DFT results

DFT-PBEsol gives the (110) surface plane of tantalum titanium silicide (TaTiSi4) (F222, #22) (6.2-Å-thick slab) a mean distance to the closest neighbouring atom of 2.447 Å, a z_max − z_min of the slab's atomic positions of 5.556 Å and a minimum interatomic distance of 2.379 Å.

r2SCAN+rVV10 gives TiTa2Al9 intermetallic (C2/m, #12) a density of electronic states g(E) within roughly 0.4 eV on either side of the Fermi level of 0.249 states/eV per atom.

DFT (LDA) predicts that an atomically thin sheet of rhombohedral BN (2L) has an energy of cleavage of 0.16 J m⁻².

DFT-r2SCAN gives the (010) surface plane of zirconium titanium niobium nitride (Zr2Ti2NbN5) (Immm, #71) (8.8-Å-thick slab) (remark: doubtful: it includes the strain energy of another functional's geometry) an E_surf of 1.37 J m⁻².

DFT-r2SCAN predicts that As_Sb in AgCl6CsRbSb (F-43m, #216) (site fraction 1/4) (remark: doubtful: the cell's symmetry or starting geometry may have kept it from a lower structure) has an average distance from the dopant site to its 6 nearest neighbors of 2.515 Å.

MACE-MPA-0 (machine-learned potential) gives the (110) surface of ZnO (P42/mnm) (5.9 Å film) an E_surf of 0.81 J m⁻².

RPBE predicts that the (110) surface of Cd2SSe (P4/mmm) (8.2 Å film) (remark: doubtful: it includes the strain energy of another functional's geometry) has an E_surf of 0.09 J m⁻².

PET-MAD-S 1.6 (machine-learned potential) gives neutral v_Hf in AlB2-type B2Hf (P6/mmm, #191) (+1.6% biaxial (0001) strain, 24-atom supercell, Hf-rich conditions) an energy of formation of 4.68 eV.

DFT (LDA) predicts that an atomically thin sheet of 1T-HfS2 (2L) has an EA of 5.50 eV.

DFT-PBE gives In substituting for Zn in ZnSe (I-4m2) (under -1% of biaxial strain in the (001) plane, 25% In) a calculated largest spacing between adjacent energy levels near the Fermi level of 0.389 eV and a calculated highest occupied to lowest unoccupied eigenvalue gap of 0.000 eV. When undoped ZnSe (phase not stated) is measured, the band gap is 2.7 eV (300 K, direct; zincblende and wurtzite not distinguished).

r2SCAN+D3(BJ) predicts that MoS2Se2W (Pm, #6) has an E_f of -0.84 eV atom⁻¹.

DFT-PBEsol gives FeCoPtNi (Cm) a magnetic moment of 1.32 μB/atom. Experimentally, Fe0.25Co0.25Ni0.25Pt0.25 (alloy, Fm-3m) has a saturation moment per atom of 1.464 μB (magnetization isotherm at 50 K).

DFT-r2SCAN predicts that B_Si in Ge6SiSn (P3m1, #156) (site fraction 1/4) has a unit cell dimension a of 4.012 Å, a cell length c of 13.33 Å, an average distance from the dopant site to its 4 nearest neighbors of 2.196 Å and a ΔV/V (per-atom volumes) of -2.702 %.

PBE+rVV10L predicts that Br2ClPSc2 (Pmmm, #47) has a density of electronic states g(E) within roughly 0.4 eV on either side of the Fermi level of 0.326 states/eV per atom.

BLYP predicts that the (010) surface plane of niobium oxide (Nb2O5) (Pmmn, #59) (6.4-Å-thick slab) has a valence band maximum below the vacuum level of 5.64 eV. Experimentally, Nb2O5 (phase not stated) has an ionisation energy of 7.79 eV.

DFT-PBE predicts that scandium aluminum gallium oxide (Sc2AlGaO6) (Cm, #8) has a mass density of 4.143 g/cm^3, a mean distance to the closest neighbouring atom of 1.942 Å, a unit cell dimension a of 11.96 Å, a cell parameter along the b axis of 3.089 Å, a cell length c of 6.408 Å and a β (conventional cell) of 106.8 °.